Relaxed structures from a DFT study of W on Be's site in BeO (P63mc)

They can include metastable forms and reference structures, such as a clean host or a free molecule. Learned potentials proposed many of the starting structures, and made any amorphous part.

A periodic cell (Be111O112W, charge +3, atomic moments summing to 1 μB), relaxed in r2SCAN with forces of up to 0.18 eV/Å left:
224
Lattice="-1.3454 11.6517 -4.3705 -9.4179 6.991 4.3705 9.4179 -2.3303 8.741" pbc="T T T"
O -1.346 8.543 -2.728
O -2.696 10.862 -2.721
O 0.004 10.862 -2.722
O -4.045 13.203 -2.727
Be -1.346 10.077 -2.163
Be -2.771 12.381 -2.138
O 0.001 3.416 -0.51
O -1.373 5.501 -0.539
O -2.698 7.789 -0.542
O 0 7.785 -0.539
O -4.04 10.101 -0.539
O -1.347 10.104 -0.537
O 1.346 10.102 -0.539
O -5.38 12.423 -0.54
O -2.694 12.426 -0.542
O -6.715 14.746 -0.544
W 0.001 1.641 -0.28
Be -2.719 6.266 0
Be 0.001 6.262 0.006
Be -4.035 8.553 -0.006
Be -1.346 8.554 0.002
Be 1.349 8.555 0
Be -5.373 10.877 -0.005
Be -2.692 10.866 0.009
Be 0 10.866 0.009
Be -6.719 13.205 -0.007
Be -4.043 13.204 0.009
Be -1.345 13.199 0.005
Be -8.051 15.494 -0.003
Be -5.379 15.531 -0.002
Be -9.365 17.692 0.044
Be -1.493 4.056 0.062
O -4.033 3.882 1.64
O -5.382 6.212 1.646
O -2.694 6.224 1.649
O 2.694 6.222 1.649
O -6.711 8.548 1.625
O -4.03 8.548 1.643
O -1.343 8.547 1.647
O 1.346 8.547 1.648
O 4.039 8.547 1.647
O -8.056 10.888 1.621
O -5.385 10.873 1.65
O -2.693 10.874 1.646
O -0.004 10.874 1.645
O 2.683 10.875 1.642
O -9.418 13.205 1.648
O -6.721 13.21 1.642
O -4.037 13.202 1.645
O -1.346 13.202 1.638
O -8.068 15.529 1.645
O -5.379 15.535 1.642
O -0.002 1.547 1.653
O -1.355 3.904 1.659
O 1.354 3.903 1.66
O 0 6.221 1.652
Be 1.423 0.729 2.232
Be -2.711 3.115 2.209
Be 2.711 3.113 2.209
Be 0 3.218 2.248
Be -4.032 5.439 2.183
Be 4.035 5.434 2.181
Be -1.352 5.483 2.207
Be 1.352 5.482 2.207
Be -5.342 7.76 2.168
Be -2.683 7.78 2.182
Be 0 7.783 2.186
Be 2.686 7.775 2.182
Be -6.708 10.105 2.159
Be -4.029 10.1 2.179
Be -1.347 10.1 2.183
Be 1.334 10.099 2.179
Be 3.996 10.091 2.168
Be -5.378 12.432 2.179
Be -2.691 12.425 2.181
Be -0.001 12.423 2.181
Be -8.059 12.471 2.172
Be -9.414 14.765 2.184
Be -6.717 14.763 2.18
Be -4.043 14.75 2.176
Be -8.049 17.067 2.197
O 1.348 0.774 3.828
O 4.037 0.776 3.831
O -2.687 3.102 3.833
O 0 3.11 3.832
O 2.688 3.1 3.834
O 5.379 3.103 3.83
O -6.7 5.393 3.827
O -4.026 5.43 3.828
O -1.34 5.44 3.843
O 1.341 5.439 3.844
O 4.025 5.42 3.828
O -7.884 7.626 3.793
O 5.354 7.723 3.826
O -5.336 7.761 3.826
O -2.677 7.767 3.831
O 0 7.764 3.84
O 2.683 7.762 3.832
O 6.536 9.954 3.795
O -6.758 10.083 3.837
O -4.038 10.096 3.831
O -1.35 10.097 3.831
O 1.329 10.095 3.83
O 3.991 10.092 3.826
O -5.383 12.427 3.832
O -2.691 12.426 3.829
O -0.001 12.426 3.829
O -8.045 12.491 3.831
O -6.718 14.779 3.83
O -4.038 14.756 3.825
Be -2.692 15.498 4.331
Be 4.032 -0.776 4.366
Be 2.697 1.551 4.379
Be 5.373 1.559 4.362
Be -1.355 3.886 4.376
Be 1.356 3.885 4.376
Be 4.036 3.875 4.369
Be -5.355 6.193 4.369
Be -2.69 6.217 4.363
Be 0.001 6.22 4.37
Be 2.693 6.211 4.363
Be 5.36 6.172 4.365
Be 6.673 8.368 4.415
Be -3.993 8.546 4.366
Be -1.341 8.55 4.359
Be 1.341 8.546 4.359
Be 4.01 8.524 4.367
Be -6.554 8.567 4.413
Be -5.341 10.894 4.372
Be -2.685 10.876 4.363
Be -0.011 10.873 4.361
Be 2.645 10.872 4.364
Be 5.206 10.899 4.413
Be -7.924 11.046 4.433
Be -4.03 13.2 4.359
Be -1.346 13.19 4.357
Be 1.339 13.196 4.359
Be -6.697 13.256 4.37
Be -5.379 15.543 4.36
O 6.711 -0.771 5.996
O 2.69 1.549 6.016
O 5.383 1.551 6.02
O -1.347 3.88 6.015
O 1.348 3.878 6.015
O 4.036 3.877 6.016
O 6.722 3.889 6.012
O -5.38 6.211 6.014
O -2.693 6.213 6.014
O 2.694 6.21 6.015
O 5.377 6.209 6.014
O -6.72 8.541 6.014
O -4.033 8.543 6.013
O -1.344 8.546 6.018
O 1.345 8.545 6.018
O 4.035 8.542 6.012
O -5.386 10.869 6.011
O -2.694 10.872 6.013
O -0.003 10.873 6.013
O 2.688 10.87 6.013
O -4.04 13.194 6.011
O -1.346 13.198 6.015
O 1.349 13.193 6.01
O -2.693 15.51 5.992
O 0 6.214 6.053
Be 4.029 0.773 6.547
Be 6.708 0.784 6.528
Be 0 3.094 6.54
Be 2.698 3.096 6.547
Be 5.378 3.111 6.547
Be 8.059 3.149 6.542
Be -4.037 5.43 6.546
Be -1.373 5.42 6.51
Be 1.374 5.418 6.51
Be 4.04 5.426 6.546
Be -2.692 7.77 6.537
Be 0 7.798 6.506
Be 2.691 7.764 6.537
Be -1.349 10.107 6.539
Be 1.339 10.105 6.542
Be -2.694 12.418 6.544
Be 0.002 12.418 6.544
Be 2.689 12.419 6.55
Be -4.062 14.724 6.538
Be -1.345 14.727 6.53
Be 6.721 5.441 6.551
Be 5.357 7.746 6.566
Be -5.351 7.754 6.566
Be -4.03 10.096 6.552
Be 4.005 10.083 6.565
O 4.038 0.773 8.2
O 6.759 0.763 8.207
O 0 3.099 8.19
O 2.694 3.101 8.196
O 5.383 3.107 8.203
O -4.036 5.441 8.195
O -1.347 5.434 8.208
O 1.348 5.432 8.208
O 4.039 5.434 8.197
O -2.696 7.769 8.191
O 0 7.766 8.227
O 2.697 7.767 8.19
O -1.347 10.102 8.195
O 1.347 10.1 8.195
O -2.694 12.423 8.199
O 0.002 12.422 8.201
O -1.345 14.76 8.205
Be 0.001 6.204 8.371
Be 5.341 1.573 8.742
Be 1.347 3.846 8.702
Be 4.033 3.883 8.73
Be -2.719 6.228 8.703
Be 2.719 6.224 8.703
Be -1.384 8.569 8.69
Be 1.384 8.567 8.691
Be -2.699 10.873 8.73
Be 0 10.873 8.729
Be -1.346 13.16 8.738
O 1.348 3.858 10.363
O -1.361 8.558 10.363
Be 0 7.865 10.627
O 0 6.217 10.709
Be -1.46 5.364 10.774
Be 1.461 5.363 10.779
Be 2.716 3.071 10.909

A periodic cell (Be51O52W, charge -2), relaxed in r2SCAN with forces of up to 0.22 eV/Å left:
104
Lattice="6.7271 6.991 0 -2.6908 9.3213 0 4.0363 2.3303 8.741" pbc="T T T"
Be 5.348 6.097 0.011
Be 1.305 13.175 0.001
Be 1.449 4.065 0.08
Be 5.294 10.869 0.062
O -1.354 8.522 1.648
O 1.347 8.544 1.642
O -0.01 10.861 1.647
O 1.38 3.933 1.699
O 4.025 3.876 1.664
O 0.004 6.212 1.657
O 2.721 6.244 1.668
O 5.379 6.202 1.668
O 4.067 8.574 1.651
O 2.669 10.879 1.66
O 5.35 10.923 1.706
O 4.012 13.212 1.662
O 6.746 8.589 1.768
Be 2.727 7.8 2.148
Be 2.684 3.096 2.197
Be 4.036 5.437 2.208
Be 1.364 5.475 2.204
Be 0.002 7.769 2.172
Be 5.41 7.802 2.161
Be -1.372 10.106 2.163
Be 1.334 10.089 2.17
Be 4.037 10.103 2.189
Be 6.721 10.114 2.183
Be 2.68 12.422 2.192
Be 5.373 12.449 2.192
Be 4.025 14.761 2.188
O 2.676 3.083 3.83
O 1.351 5.46 3.839
O 8.065 7.742 3.828
O -0.005 7.765 3.825
O 2.698 7.786 3.817
O 5.376 7.766 3.837
O 1.34 10.083 3.811
O 4.044 10.091 3.833
O 6.724 10.124 3.848
O 2.699 12.405 3.825
O 5.382 12.442 3.838
O 4.026 14.753 3.833
O 4.033 5.416 3.868
Be 4.034 3.833 4.416
Be 1.342 3.895 4.367
Be 2.694 6.235 4.374
Be 5.375 6.222 4.378
Be 1.34 8.537 4.356
Be 4.044 8.54 4.372
Be 6.73 8.553 4.353
Be -0.016 10.841 4.359
Be 2.691 10.838 4.353
Be 5.382 10.882 4.376
Be 4.032 13.2 4.362
Be 6.726 13.209 4.381
Be 5.368 15.526 4.372
O 4.058 3.577 5.979
O 2.66 6.307 5.983
O 5.403 6.279 5.998
O 1.305 8.537 5.997
O 4.05 8.532 6.025
O 6.749 8.567 6.002
O 2.711 10.753 5.97
O 5.373 10.878 6.017
O 8.064 10.891 5.983
O 4.038 13.186 5.987
O 6.717 13.204 6.005
O 5.345 15.499 6.013
O 6.69 17.769 5.968
Be 9.357 10.036 6.529
Be 1.317 10.076 6.537
Be 2.753 12.296 6.49
Be 8.056 7.731 6.554
Be 2.648 7.818 6.577
Be 5.428 7.817 6.569
Be 4.053 10.063 6.567
Be 6.745 10.126 6.586
Be 5.387 12.427 6.558
Be 8.127 12.428 6.585
Be 3.971 14.73 6.557
Be 6.696 14.741 6.552
Be 4.011 5.781 6.703
O 9.216 9.771 8.094
O 2.901 12.131 8.085
W 4.033 4.206 8.213
O 6.684 5.414 8.207
O 4.076 6.167 8.246
O 8.032 7.681 8.21
O 2.597 7.881 8.203
O 5.5 7.898 8.214
O 4.07 10.024 8.209
O 6.706 10.138 8.178
O 5.366 12.438 8.202
O 7.942 12.561 8.182
O 6.669 14.773 8.207
O 8.048 17.052 8.195
Be 4.044 8.512 8.728
Be 6.792 8.651 8.727
Be 2.71 10.756 8.733
Be 5.41 10.863 8.712
Be 8.485 11.07 8.732
Be 3.982 13.139 8.736
Be 6.659 13.224 8.74
Be 8.023 15.541 8.738

A periodic cell (Be111O112W, charge -4, atomic moments summing to 1.6 μB), relaxed in r2SCAN:
224
Lattice="-1.3454 11.6517 -4.3705 -9.4179 6.991 4.3705 9.4179 -2.3303 8.741" pbc="T T T"
O -1.349 8.525 -2.716
O -4.102 13.2 -2.677
O -2.727 10.811 -2.623
O 0.047 10.764 -2.614
Be -1.334 10.089 -2.141
Be -2.745 12.392 -2.126
O -0.037 3.481 -0.798
O -1.39 5.506 -0.531
O -2.704 7.785 -0.534
O -0.007 7.799 -0.53
O -4.066 10.073 -0.518
O -1.354 10.091 -0.486
O 1.375 10.081 -0.503
O -5.406 12.412 -0.524
O -6.702 14.717 -0.538
O -2.776 12.374 -0.423
Be -1.342 3.853 -0.009
Be -2.7 6.235 0.004
Be 0.016 6.21 -0.017
Be -4.047 8.541 0.01
Be -1.347 8.549 0.008
Be 1.356 8.543 0.001
Be -5.384 10.869 0.004
Be -2.713 10.852 0.032
Be 0.016 10.881 0.008
Be 2.698 10.87 0.006
Be -6.729 13.195 0.008
Be -4.057 13.191 0.029
Be -8.052 15.547 -0.006
Be -5.374 15.527 -0.008
W -0.014 1.563 0.237
O -4.044 3.886 1.647
O -5.383 6.212 1.63
O -6.677 8.577 1.554
O -4.022 8.553 1.646
O 4.042 8.565 1.646
O -8.034 10.894 1.576
O -5.362 10.885 1.643
O -9.427 13.197 1.643
O -6.716 13.2 1.648
O -5.379 15.53 1.647
O -1.374 3.949 1.695
O -2.704 6.238 1.657
O 0.001 6.236 1.66
O 2.711 6.243 1.662
O -1.342 8.543 1.662
O 1.351 8.546 1.66
O -2.689 10.859 1.684
O 0 10.853 1.686
O 2.683 10.88 1.659
O -4.049 13.213 1.676
O -1.357 13.206 1.659
O -8.053 15.497 1.66
O 1.383 3.953 1.752
Be 1.329 0.783 1.928
O -0.068 1.592 2.247
Be -2.685 3.104 2.195
Be 2.701 3.1 2.228
Be 0.004 3.172 2.242
Be -4.045 5.442 2.195
Be 4.04 5.438 2.185
Be -1.352 5.469 2.192
Be 1.363 5.47 2.188
Be -5.385 7.765 2.232
Be -2.697 7.777 2.196
Be 0.004 7.772 2.183
Be 2.708 7.781 2.191
Be -6.717 10.096 2.179
Be -4.039 10.092 2.199
Be -1.343 10.094 2.195
Be 1.344 10.099 2.191
Be 4.039 10.112 2.202
Be -8.069 12.423 2.234
Be -5.387 12.424 2.2
Be -2.688 12.431 2.173
Be -0.009 12.431 2.154
Be -6.722 14.744 2.191
Be -9.414 14.755 2.186
Be -4.046 14.759 2.189
Be -8.046 17.061 2.192
O -7.75 7.583 3.509
O 6.388 9.942 3.572
O 5.382 3.103 3.832
O -6.595 5.334 3.802
O -3.98 5.405 3.833
O 4.02 5.409 3.838
O -5.229 7.7 3.802
O 5.272 7.682 3.808
O -2.646 7.777 3.839
O 0.007 7.781 3.839
O 2.668 7.777 3.838
O -6.671 10.135 3.787
O -4.023 10.1 3.842
O -1.345 10.102 3.847
O 1.327 10.103 3.842
O 3.963 10.111 3.84
O -5.371 12.438 3.842
O -2.693 12.427 3.834
O -0.005 12.429 3.829
O -8.053 12.566 3.82
O -6.7 14.785 3.841
O -4.039 14.758 3.826
O 4.069 0.76 3.862
O -2.678 3.095 3.855
O 2.696 3.107 3.882
O 0.005 3.203 3.947
O -1.335 5.466 3.852
O 1.355 5.474 3.86
O 1.391 0.746 3.984
Be 0.012 1.541 4.256
Be -5.393 6.217 4.339
Be 4.062 8.544 4.35
Be -2.687 15.516 4.342
Be 2.689 1.529 4.376
Be 5.381 1.552 4.364
Be -1.346 3.905 4.393
Be 1.357 3.91 4.394
Be 4.033 3.877 4.373
Be -2.687 6.222 4.361
Be 0.008 6.227 4.369
Be 2.7 6.227 4.363
Be 5.372 6.227 4.356
Be -4.046 8.524 4.362
Be -1.337 8.55 4.367
Be 1.348 8.552 4.365
Be -5.394 10.865 4.367
Be -2.7 10.875 4.366
Be -0.006 10.885 4.363
Be 2.678 10.877 4.373
Be -6.739 13.211 4.367
Be -4.04 13.204 4.373
Be -1.349 13.2 4.358
Be 1.339 13.205 4.37
Be -5.372 15.545 4.375
Be -8.385 6.521 4.508
Be -7.154 8.666 4.511
Be 7.044 8.795 4.485
Be -8.134 10.486 4.484
O -2.686 15.495 5.946
O 2.704 1.559 6.05
O 5.366 1.569 6.01
O -1.361 3.898 6.04
O 1.36 3.896 6.044
O 4.038 3.882 6.022
O 6.716 3.888 6.013
O -5.359 6.199 6.028
O -2.683 6.218 6.016
O 0.003 6.221 6.021
O 2.696 6.217 6.017
O 5.371 6.193 6.019
O -4.002 8.546 6.022
O -1.332 8.55 6.016
O 1.342 8.548 6.014
O 4.026 8.541 6.019
O -5.369 10.883 6.028
O -2.691 10.873 6.016
O -0.006 10.872 6.013
O 2.668 10.871 6.022
O -4.032 13.195 6.012
O -1.345 13.18 6.001
O 1.342 13.184 6.006
O -6.612 8.557 6.126
Be 6.717 0.789 6.524
Be -0.003 3.094 6.525
Be -4.04 5.434 6.539
Be 4.043 5.429 6.546
Be -2.686 7.774 6.534
Be 0.004 7.773 6.546
Be 2.698 7.774 6.535
Be -4.041 10.093 6.545
Be -1.348 10.108 6.544
Be 1.337 10.106 6.55
Be -1.338 14.751 6.545
Be 4.033 0.781 6.561
Be 2.699 3.101 6.555
Be 5.381 3.112 6.556
Be 8.066 3.109 6.568
Be -1.347 5.443 6.551
Be 1.351 5.441 6.552
Be 6.726 5.441 6.551
Be 5.367 7.743 6.555
Be -5.351 7.752 6.558
Be 4.011 10.091 6.561
Be -2.691 12.431 6.554
Be 0.002 12.432 6.558
Be 2.687 12.428 6.56
Be -4.026 14.76 6.597
O 4.024 0.783 8.209
O 6.679 0.81 8.162
O -0.004 3.094 8.168
O 2.697 3.101 8.189
O 5.369 3.119 8.203
O -4.027 5.436 8.188
O -1.344 5.441 8.188
O 1.347 5.44 8.186
O 4.038 5.428 8.182
O -2.69 7.777 8.168
O 0 7.774 8.183
O 2.692 7.774 8.166
O -1.349 10.107 8.182
O 1.338 10.101 8.189
O -2.697 12.411 8.2
O 0.007 12.41 8.203
O -1.348 14.689 8.154
Be 6.764 -0.758 8.733
Be 5.373 1.562 8.736
Be 1.343 3.857 8.702
Be 4.028 3.885 8.748
Be -2.703 6.228 8.702
Be 0 6.218 8.726
Be 2.712 6.226 8.705
Be -1.361 8.559 8.701
Be 1.361 8.554 8.714
Be -2.696 10.88 8.735
Be -0.001 10.878 8.743
Be -1.34 13.217 8.733
O 1.342 3.825 10.294
O -2.734 6.251 10.308
O -1.393 8.573 10.305
O -0.006 6.221 10.352
Be -1.406 5.406 10.818
Be 1.416 5.397 10.784
Be -0.002 7.841 10.819
Be 2.689 3.107 10.971

A periodic cell (Be111O112W, charge -3, atomic moments summing to 0.9 μB), relaxed in r2SCAN with forces of up to 0.13 eV/Å left:
224
Lattice="-1.3454 11.6517 -4.3705 -9.4179 6.991 4.3705 9.4179 -2.3303 8.741" pbc="T T T"
O -1.343 8.541 -2.724
O -2.703 10.84 -2.704
O 0.004 10.867 -2.725
O -4.073 13.205 -2.688
Be -1.343 10.102 -2.189
Be -2.716 12.431 -2.156
O -1.35 5.399 -0.556
O -2.681 7.758 -0.54
O 0.003 7.753 -0.542
O -4.025 10.084 -0.539
O -1.337 10.089 -0.537
O 1.345 10.095 -0.538
O -5.394 12.425 -0.536
O -2.716 12.411 -0.502
O -6.715 14.756 -0.537
W -0.059 1.847 -0.355
Be -1.44 3.702 0.01
Be 0.018 6.141 -0.022
Be -2.674 6.185 -0.006
Be -4.029 8.545 -0.001
Be -1.335 8.53 -0.011
Be 1.344 8.533 -0.008
Be -5.387 10.875 0.045
Be -2.691 10.871 0.006
Be -0.001 10.879 -0.006
Be -6.724 13.199 0.013
Be -4.042 13.202 0.012
Be -8.051 15.515 0.001
O -7.648 11.216 1.298
Be 0.017 3.116 1.542
O -2.698 6.23 1.646
O 0.002 6.208 1.644
O -4.014 8.549 1.643
O -1.333 8.539 1.641
O 1.343 8.541 1.645
O -6.712 8.562 1.596
O -5.244 10.914 1.644
O 0.006 10.87 1.647
O 2.668 10.877 1.643
O -9.406 13.216 1.624
O -4.08 3.902 1.668
O -1.439 3.942 1.703
O 1.431 3.951 1.715
O -5.389 6.227 1.652
O 2.708 6.229 1.655
O 4.031 8.544 1.654
O -2.644 10.872 1.651
O -4.005 13.233 1.659
O -1.34 13.196 1.67
O -6.648 13.331 1.657
O -8.068 15.546 1.655
O -5.363 15.58 1.653
O -0.048 1.499 1.794
Be -7.989 12.461 2.13
Be 1.323 0.798 2.185
Be -2.697 3.116 2.209
Be 2.695 3.116 2.188
Be -4.038 5.448 2.186
Be -1.35 5.432 2.193
Be 1.354 5.436 2.195
Be 4.037 5.426 2.186
Be 0.002 7.749 2.168
Be -5.376 7.807 2.189
Be -2.685 7.769 2.176
Be 2.691 7.761 2.179
Be -6.982 10.121 2.241
Be -4.013 10.116 2.187
Be -1.332 10.093 2.174
Be 1.337 10.093 2.176
Be 4.003 10.099 2.196
Be -5.356 12.425 2.174
Be -2.678 12.431 2.176
Be -0.011 12.432 2.174
Be -9.407 14.75 2.18
Be -6.698 14.805 2.197
Be -4.029 14.774 2.183
Be -8.075 17.098 2.178
O -8.474 10.114 2.917
O -7.746 7.585 3.731
O 4.042 0.771 3.839
O 5.395 3.101 3.844
O -6.679 5.372 3.832
O -4.012 5.436 3.835
O 4.024 5.408 3.839
O 5.33 7.672 3.833
O -5.277 7.754 3.834
O -2.652 7.769 3.831
O 0.006 7.765 3.825
O 2.678 7.757 3.828
O 6.402 9.851 3.806
O -3.946 10.1 3.844
O -1.323 10.095 3.826
O 1.323 10.095 3.823
O 3.947 10.087 3.825
O -8.035 12.442 3.813
O -5.351 12.444 3.843
O -2.682 12.434 3.838
O -0.018 12.435 3.828
O -6.718 14.78 3.847
O -4.042 14.767 3.837
O 1.352 0.764 3.853
O -2.7 3.103 3.858
O 2.702 3.094 3.854
O 1.342 5.449 3.853
O -1.339 5.452 3.851
O -6.487 10.079 3.909
O -0.002 3.112 3.98
Be -0.008 1.588 4.344
Be 1.315 3.864 4.349
Be -7.997 10.738 4.322
Be -0.004 10.883 4.349
Be 4.031 -0.776 4.366
Be 2.681 1.551 4.364
Be 5.383 1.55 4.374
Be -4.025 3.884 4.372
Be -1.314 3.869 4.355
Be 4.028 3.865 4.371
Be -8.022 6.184 4.362
Be -5.357 6.216 4.356
Be -2.673 6.216 4.365
Be 0.004 6.209 4.369
Be 2.683 6.199 4.362
Be 5.359 6.172 4.374
Be -1.326 8.543 4.36
Be 1.343 8.54 4.354
Be 4.027 8.542 4.354
Be 6.673 8.456 4.397
Be -6.658 8.558 4.389
Be -3.993 8.552 4.364
Be -5.285 10.884 4.387
Be -2.656 10.88 4.365
Be 2.665 10.881 4.355
Be 5.355 10.897 4.396
Be -6.722 13.191 4.361
Be -4.033 13.211 4.364
Be -1.353 13.216 4.36
Be 1.313 13.212 4.367
Be -5.381 15.541 4.374
Be -2.697 15.534 4.363
O 6.671 -0.777 5.993
O 2.677 1.556 6.018
O 5.347 1.558 6.012
O -1.354 3.907 6.045
O 1.361 3.895 6.043
O 4.036 3.879 6.022
O 6.722 3.892 6.018
O -5.377 6.22 6.018
O -2.686 6.232 6.017
O 0.003 6.222 6.023
O 2.698 6.204 6
O 5.378 6.197 6.024
O -1.332 8.549 6.013
O 1.349 8.549 5.995
O 4.046 8.546 5.996
O -4.02 8.55 6.025
O -2.671 10.877 6.019
O -0.011 10.89 5.982
O 2.687 10.886 5.993
O -4.035 13.188 6.018
O -1.351 13.2 6.016
O 1.334 13.196 6.015
O -2.723 15.481 6
O -6.71 8.535 6.052
O -5.33 10.882 6.055
Be -0.001 3.112 6.522
Be 1.351 5.436 6.55
Be -2.686 7.775 6.546
Be 2.715 7.76 6.514
Be -1.334 10.107 6.537
Be 1.343 10.129 6.5
Be -0.006 12.433 6.548
Be -1.355 14.758 6.546
Be 4.012 0.784 6.553
Be 6.691 0.767 6.601
Be 2.685 3.111 6.551
Be 5.377 3.104 6.558
Be 8.084 3.113 6.554
Be -1.346 5.442 6.554
Be 4.036 5.429 6.554
Be 6.729 5.433 6.556
Be -4.03 5.457 6.551
Be -5.38 7.773 6.557
Be 0.014 7.768 6.555
Be 5.377 7.759 6.565
Be -4.019 10.1 6.563
Be 4.024 10.097 6.559
Be -2.69 12.424 6.552
Be 2.683 12.427 6.563
Be -4.051 14.726 6.56
O 2.739 7.742 8.107
O 1.333 10.181 8.084
O 3.961 0.785 8.198
O 6.501 0.792 8.211
O -0.006 3.112 8.196
O 2.687 3.11 8.202
O 5.357 3.125 8.209
O -4.041 5.445 8.201
O -1.358 5.444 8.198
O 1.348 5.44 8.194
O 4.044 5.434 8.195
O -2.693 7.77 8.182
O 0.017 7.775 8.201
O -1.34 10.113 8.173
O -2.691 12.417 8.205
O -0.004 12.436 8.196
O -1.345 14.747 8.198
Be 1.434 8.617 8.625
Be 1.34 3.882 8.723
Be 4.028 3.901 8.745
Be -2.701 6.223 8.731
Be 0.002 6.205 8.742
Be 2.702 6.242 8.718
Be -1.34 8.562 8.691
Be -2.682 10.87 8.741
Be 0.014 10.878 8.715
Be -1.341 13.202 8.737
Be 5.286 1.577 8.763
O -1.441 8.609 10.292
O 1.352 3.836 10.358
O -0.055 6.058 10.368
Be 2.699 3.094 10.928
Be -1.459 5.383 10.935
Be 1.427 5.389 10.88
Be -0.403 7.685 10.967

A periodic cell (Be51O52W, charge -1, atomic moments summing to 0.9 μB), relaxed in r2SCAN with forces of up to 0.25 eV/Å left:
104
Lattice="6.7271 6.991 0 -2.6908 9.3213 0 4.0363 2.3303 8.741" pbc="T T T"
Be 1.435 3.998 0.007
Be 5.343 6.064 0.014
Be -1.322 8.4 0.007
Be 4.298 8.626 0.017
Be -0.071 10.813 0.006
Be 5.277 10.933 0.008
Be 1.318 13.155 -0.001
Be 3.992 13.188 0.004
O -0.005 6.193 1.647
O 1.335 8.528 1.643
O 1.352 3.898 1.654
O 4.018 3.856 1.663
O 2.702 6.214 1.658
O 5.37 6.173 1.668
O -1.351 8.497 1.658
O 4.038 8.54 1.672
O -0.011 10.846 1.663
O 2.673 10.864 1.66
O 5.356 10.901 1.671
O 4.009 13.187 1.663
O 6.729 8.502 1.816
Be 2.674 3.081 2.187
Be 1.345 5.441 2.181
Be 4.024 5.415 2.189
Be 0.001 7.746 2.178
Be 2.696 7.773 2.159
Be 5.373 7.756 2.192
Be -1.351 10.064 2.197
Be 1.336 10.075 2.174
Be 4.031 10.086 2.185
Be 6.712 10.081 2.175
Be 2.671 12.407 2.195
Be 5.369 12.428 2.193
Be 4.028 14.736 2.188
O 2.685 3.093 3.846
O 1.332 5.431 3.821
O 4.025 5.419 3.847
O -0.004 7.75 3.828
O 2.682 7.769 3.818
O 5.365 7.754 3.848
O 1.34 10.077 3.819
O 4.033 10.087 3.837
O 6.72 10.104 3.845
O 5.369 12.422 3.838
O 4.035 14.738 3.828
O 8.076 7.735 3.85
O 2.672 12.414 3.851
Be 2.661 6.223 4.333
Be 5.394 6.213 4.343
Be 1.332 3.88 4.37
Be 4.023 3.872 4.387
Be 1.335 8.53 4.359
Be 4.029 8.531 4.368
Be 6.727 8.539 4.358
Be -0.005 10.843 4.36
Be 2.68 10.844 4.36
Be 5.375 10.866 4.377
Be 4.027 13.19 4.371
Be 6.714 13.194 4.368
Be 5.379 15.514 4.372
O 5.421 6.241 5.957
O 2.643 6.25 5.951
O 1.323 8.529 6.005
O 4.032 8.523 6.021
O 6.742 8.551 6.011
O 2.679 10.821 5.986
O 5.367 10.865 6.023
O 8.059 10.88 6.005
O 4.033 13.187 6.007
O 6.705 13.197 6.003
O 5.371 15.508 6.011
O 6.724 17.818 5.977
O 4.037 3.894 6.086
Be 4.023 5.603 6.426
Be 1.329 10.072 6.55
Be 4.021 14.736 6.548
Be 8.066 7.738 6.555
Be 2.662 7.781 6.561
Be 5.41 7.789 6.555
Be 9.345 10.037 6.555
Be 4.036 10.068 6.563
Be 6.729 10.106 6.586
Be 2.74 12.353 6.554
Be 5.376 12.415 6.568
Be 8.061 12.43 6.555
Be 6.709 14.739 6.555
O 4.059 6.007 8.004
O 9.222 9.756 8.114
O 2.879 12.12 8.132
O 6.721 5.414 8.192
O 8.034 7.665 8.206
O 2.621 7.833 8.211
O 5.465 7.848 8.207
O 4.069 10.012 8.203
O 6.727 10.123 8.2
O 5.373 12.42 8.208
O 7.983 12.515 8.173
O 6.691 14.747 8.208
O 8.054 17.025 8.203
W 3.995 4.18 8.45
Be 4.051 8.511 8.728
Be 6.775 8.605 8.729
Be 5.402 10.854 8.722
Be 6.673 13.199 8.739
